Calculated properties

orthorhombic Nb$_2$O$_5$ (space group Pbam); PBE; volume: 17.8 Å³ per atom [measured: Nb2O5 (C2/c): volume 11.91 Å³/atom (diffraction)]
orthorhombic FeMnNi$_5$Pd (space group Amm2); PBE; volume: 11.9 Å³ per atom
trigonal CdHgSeTe (space group P3m1); PET-MAD-S 1.6 (machine-learned potential); volume: 32.4 Å³ per atom
trigonal C$_6$Si$_5$Sn (space group P3m1), under 10 GPa; PBEsol; volume: 10.7 Å³ per atom
orthorhombic CaZn$_2$ (space group Imma); PBEsol; volume: 20.1 Å³ per atom
rhombohedral BaO$_3$Ti, uniaxial strain ∥ [0001]: +2%; rigid-ion Morse (force field) (remark: doubtful); volume: 13.0 Å³ per atom [measured: unstrained BaO3Ti (R3m): volume 12.85 Å³/atom (diffraction)]
Zr2Si3C3Sn2 (space group R3m); PET-OMat-S (machine-learned potential); volume: 16.7 Å³ per atom
orthorhombic Ag$_3$Zn (space group Cmmm); LDA; volume: 15.4 Å³ per atom
trigonal Ge$_3$Sn (space group P3m1), (0001)-plane biaxial strain: +0.8%; PBEsol+SOC; volume: 26.3 Å³ per atom
LuFe4Al8 (space group I4/mmm); PBE; volume: 14.4 Å³ per atom [measured: volume 14.77 Å³/atom (diffraction)]
monoclinic BeCd$_4$Te$_8$Zn$_3$ (space group Pm); MACE-MPA-0+D3(BJ) (machine-learned potential); volume: 30.8 Å³ per atom
cubic CaMgO$_8$Pt$_6$ (space group Pm-3), (110)-plane biaxial strain: +1%; MACE-MPA-0 (machine-learned potential); volume: 12.4 Å³ per atom
cubic MnSe$_2$ (space group Pa-3), ferromagnetic; SCAN (remark: doubtful); volume: 20.1 Å³ per atom
hexagonal K$_2$Na$_2$O$_7$V$_2$ (space group P6$_3$/mmc); PBE+U; volume: 20.7 Å³ per atom
hexagonal Si$_2$TaTi (space group P-6m2), (010)-plane biaxial strain: -1.2%; LDA; volume: 14.8 Å³ per atom
trigonal AgCuPt (space group P3m1); PW91; volume: 15.2 Å³ per atom
monoclinic TiW$_4$ (space group C2/m); LDA; volume: 15.3 Å³ per atom
rhombohedral HgSbSe$_2$ (space group R-3m); PBE; volume: 26.6 Å³ per atom
Pb2GaSbO6 (space group P4/mmm), +1.5% uniaxial strain along [110]; PBEsol; volume: 12.6 Å³ per atom
monoclinic F$_9$Mn$_4$O$_3$ (space group C2); PBE+U; volume: 12.3 Å³ per atom
monoclinic Cu$_5$In$_3$O$_4$ (space group Pm); MACE-MPA-0 (machine-learned potential); volume: 16.5 Å³ per atom
orthorhombic BaCsI$_3$ (space group Pnma); PBEsol; volume: 48.3 Å³ per atom
tetragonal CuGdLaO$_4$ (space group I4mm), (001)-plane biaxial strain: -1.5%; PBE; volume: 13.5 Å³ per atom
rhombohedral AlInNSb (space group R3m); r²SCAN; volume: 21.7 Å³ per atom
trigonal GeNi$_3$PtSi (space group P3m1); PBEsol; volume: 12.5 Å³ per atom
trigonal Hg$_2$STe (space group P3m1); PET-MAD-S 1.6 (machine-learned potential); volume: 30.7 Å³ per atom
kyanite (Al$_2$O$_5$Si) (space group P-1), under 1.5 GPa; PET-OMAD-S (machine-learned potential); volume: 9.2 Å³ per atom [measured: Al2O5Si (P-1) at ambient pressure: volume 9.17 Å³/atom (diffraction)]
trigonal B$_2$CTe (space group P3m1); rev-vdW-DF2; volume: 12.7 Å³ per atom
orthorhombic Ag$_3$AuCu$_2$Sn$_2$ (space group Amm2), under 15 GPa; LAK; volume: 16.5 Å³ per atom
orthorhombic HfO$_5$W (space group Pmma), under 2.5 GPa; PBEsol; volume: 12.3 Å³ per atom
monoclinic Mo$_3$Ni (space group P2/m); AM05; volume: 14.2 Å³ per atom
rhombohedral Co$_2$NiRuSi$_8$ (space group R3m), (0001)-plane biaxial strain: +2.25%; PET-OMat-S (machine-learned potential); volume: 13.8 Å³ per atom